tetradymite-type Bi₂Se₂Te, Te-site Si (Si_Te), 1 in 7
functional: HSE06+D3(BJ)
theoretical largest spacing between adjacent energy levels near the Fermi level: 1.032 eV
expt.: undoped Bi2Se2Te (alloy, R-3m): band gap 0.25 eV (ARPES at 10-80 K)

MgSnFeF₆ (C2)
functional: hybrid DFT (HSE06)
remark: doubtful
theoretical largest spacing between adjacent energy levels near the Fermi level: 3.721 eV

γ-Ge₃N₄ (Fd-3m), Ge-site Be (Be_Ge) (6-fold site), 1 in 12
functional: hybrid DFT (HSE06)
theoretical largest spacing between adjacent energy levels near the Fermi level: 3.151 eV
theoretical E_LUMO − E_HOMO: 3.151 eV

Sr₂SnO₄ (Cmce), Sn-site Ta (Ta_Sn), 1 in 4
functional: hybrid DFT (HSE06)
theoretical largest spacing between adjacent energy levels near the Fermi level: 4.390 eV
theoretical E_LUMO − E_HOMO: 0.000 eV
expt.: undoped Sr2SnO4 (Cmce): optical gap 4.6 eV (roughly, at an unstated temperature, by optical absorption)

rutile SnO₂, O-site P (P_O), 3.12% P
functional: optB88-vdW
remark: doubtful
theoretical largest spacing between adjacent energy levels near the Fermi level: 0.337 eV
expt.: undoped SnO2 (P42/mnm): band gap 3.54 eV

α-Mg₂C₃, Mg-site Ta (Ta_Mg), 1 in 16
functional: DFT (r2SCAN)
theoretical largest spacing between adjacent energy levels near the Fermi level: 0.560 eV
theoretical E_LUMO − E_HOMO: 0.000 eV

tetragonal scheelite BiVO₄
functional: TPSSh
theoretical largest spacing between adjacent energy levels near the Fermi level: 2.937 eV
theoretical E_LUMO − E_HOMO: 2.937 eV

Sr₃GeN₃ (R-3), Ge-site Sn (Sn_Ge), 1 in 6
functional: HISS
remark: doubtful
theoretical largest spacing between adjacent energy levels near the Fermi level: 1.052 eV